DFT results

[r2SCAN] ScNi2Si2 (space group I4/mmm): bulk modulus = 155 GPa
[r2SCAN+rVV10] In2SnBi2 (space group P-1): ρ = 8.55 g/cm^3, energy above the convex hull of competing phases = 71 meV atom⁻¹, cohesive energy = 2.73 eV atom⁻¹, total density of states (TDOS) at EF = 0.43 per eV per atom
[r2SCAN] Zn5TeSe4 (space group I-4m2): shear modulus G = 29 GPa, elastic modulus (E) = 75 GPa
[r2SCAN+rVV10] HO5PSi (space group P2_1/c, monoclinic): net spin moment = 0.00 μB/atom
[r2SCAN] Co3Fe2Ga (space group P-3m1, trigonal): maximum magnetic moment on an individual atom = 3.00 μ_B, magnetization = 1.71 T, magnitude of the spin polarization at the Fermi level = 64 %, energy by which FM order is favored over the best competing order = 116 meV per magnetic atom
[r2SCAN] Ca3NbO6 (space group R-3, rhombohedral): mean atomic volume = 14.3 A^3/atom
[r2SCAN] CoZr3 (space group Cmcm, orthorhombic): net spin moment = 0.00 μB/atom
[r2SCAN+rVV10] stibnite antimony trisulfide: shear modulus G = 17 GPa, elastic modulus (E) = 42 GPa
[r2SCAN] AlMnNi6 (space group Fm-3m, cubic): maximum magnetic moment on an individual atom = 3.48 μ_B, magnetization = 0.82 T, magnitude of the spin polarization at the Fermi level = 22 %, energy by which FM order is favored over the best competing order = 36 meV per magnetic atom; vs experimental value: AlMnNi6 (alloy, Pm-3m): saturation moment per atom 0.4662 μB (vibrating sample magnetometer down to 4.2 K)
[r2SCAN] B4Co4HfZr(103) surface (space group P4/mmm, tetragonal), spin polarization neglected: surface energy σ = 2.81 J m⁻²
[r2SCAN] CuGeSi3Zr2(061) surface (space group Cmcm, orthorhombic): surface energy σ = 1.58 J m⁻²
[r2SCAN] Bi2Ru2O7 (bismuth ruthenate) (space group Fd-3m, cubic): maximum magnetic moment on an individual atom = 0.97 μ_B, magnetization = 0.00 T, magnitude of the spin polarization at the Fermi level = 0.00 %, energy by which FM order is favored over the best competing order = -78 meV per magnetic atom
[r2SCAN+U] Cu2O5Y2 (space group Pnma, orthorhombic): E_form = -2.51 eV atom⁻¹; vs experimental value: Cu2O5Y2 (Pna21): formation enthalpy -2210 kJ/mol (powder, 298.15 K)
[the RPA on the bulk modulus (on r2SCAN's orbitals)] full-Heusler Pd2ScSn: B_RPA = 141.6 GPa
[HSE06] o-silicon phosphide: calculated VBM–CBM gap = 1.87 eV; vs experimental value: band gap 1.71 eV
[r2SCAN] Cs2O13V5 (space group I4mm, tetragonal): E_form = -2.57 eV atom⁻¹